tetragonal BaO₂ [I4/mmm, no. 139] (ε_[110] = -0.75%, uniaxial) was studied in PBEsol+D3(BJ), where its volume equals 16 Å³/atom. In the lab, unstrained BaO2 (I4/mmm) shows a volume of 16.33 Å³/atom (diffraction).
Pd₆Te₃Se [R3, no. 146] was studied in PBEsol, where its volume equals 20 Å³/atom.
TaPt3 [P4/mmm] was studied in r²SCAN, where its volume equals 16 Å³/atom. When TaPt3 (Pmmn) is measured, the volume is 15.39 Å³/atom (diffraction).
Within HISS, MgGa2SiN4 [Pmm2] is found to have a volume of 11 Å³/atom.
PbAlRe [I4mm, no. 107] was studied in r2SCANh, where its volume equals 17 Å³/atom.
Within r²SCAN, MgNaSb [P4/nmm, no. 129] is found to have a volume of 27 Å³/atom. In experiments on it, the volume is 27.57 Å³/atom (diffraction).
Mo₆Ta [R3̄m, no. 166] (+2% biaxial strain parallel to (0001)) was studied in optB88-vdW, where its volume equals 16 Å³/atom.
TaO [P4/nmm] (-1.2% uniaxial strain along [001]) was studied in r²SCAN, where its volume equals 11 Å³/atom. In the lab, unstrained TaO (Fm-3m) shows a volume of 10.50 Å³/atom (diffraction).
TiNiPd2 [P4/mmm] (at 9 GPa) was studied in LDA, where its volume equals 13 Å³/atom.
Within BEEF-vdW, AlCu₂Ir [F4̄3m, no. 216] is found to have a volume of 13 Å³/atom.
Within PBEsol, ZrHf₃Sc [Cm, no. 8] is found to have a volume of 22 Å³/atom.
Within optPBE-vdW, Al₂ZnCr [I4̄m2, no. 119] is found to have a volume of 14 Å³/atom.
InGd₂La [P4/mmm, no. 123] was studied in MACE-MPA-0 (machine-learned potential) (remark: not the ground state), where its volume equals 31 Å³/atom.
Sn₂Ir [I4/mcm, no. 140] was studied in PBEsol, where its volume equals 20 Å³/atom. When Sn2Ir (Fm-3m) is measured, the volume is 21.22 Å³/atom (diffraction).
BaTiF6 [Fm-3m] was studied in PBEsol, where its volume equals 22 Å³/atom.
Within r2SCAN+rVV10, PtSnS₂Se₂ [P3̄m1, no. 164] (-1% biaxial strain parallel to (0001)) is found to have a volume of 22 Å³/atom.
PbAgF₆ [P1̄, no. 2] was studied in r²SCAN (remark: doubtful: it relaxed to a cell whose proportions differ from the given one's by over 8%), where its volume equals 16 Å³/atom.
Within HSE06, V₂SnO₆ [C2/c, no. 15] is found to have a volume of 11 Å³/atom.
Cd₂SeTe [P3m1, no. 156] was studied in MACE-MPA-0 (machine-learned potential), where its volume equals 34 Å³/atom.
Within HSE06, InPdPt [C2/m, no. 12] is found to have a volume of 17 Å³/atom.
Within PBEsol, Zn₂MgSe₂Te [Imm2, no. 44] is found to have a volume of 25 Å³/atom.
Within TPSS, CsPbBr3 [I4/mcm] is found to have a volume of 42 Å³/atom. As measured, CsPbBr3 (Pnma) has a volume of 39.66 Å³/atom (293 K, diffraction).
Al₃Cu₃Ir₂ [P6̄2m, no. 189] was studied in r²SCAN, where its volume equals 14 Å³/atom.
Zn₃MgO₂S₂ [C2, no. 5] was studied in r²SCAN, where its volume equals 15 Å³/atom.